With GGA-PBEsol, we obtain for L10 PtFe (space group P4/mmm) a volume of 14 Å³/atom. Experimentally, it has a volume of 13.80 Å³/atom (diffraction).

With MACE-MPA-0 (machine-learned potential), we obtain for trigonal InGa2Al3N6 (space group P3m1) a volume of 12 Å³/atom.

With MACE-MPA-0 (machine-learned potential), we obtain for rhombohedral Al6C3O2 (space group R-3m) a volume of 12 Å³/atom.

Calculations on hexagonal ordered GaSe0.5S0.5 (space group P-6m2) (under biaxial strain of -1.2% in the (0001) plane) with r2SCAN+rVV10 yield a volume of 23 Å³/atom.

With GGA-PBE, we obtain for Pb2Hf2N3F3 (space group Pmmm) (at 16 GPa) a volume of 14 Å³/atom.

With GGA-PBE, we obtain for zincblende MnN (under biaxial strain of -2% in the (110) plane) a volume of 10 Å³/atom.

Calculations on β-TaNO (-1.2% uniaxial strain parallel to [001]) with GGA-PBE yield a volume of 11 Å³/atom. In the lab, unstrained TaNO (P21/c) shows a volume of 10.76 Å³/atom (diffraction).

Calculations on TiFeCl6 (space group R3) with r2SCAN+rVV10 yield a volume of 23 Å³/atom.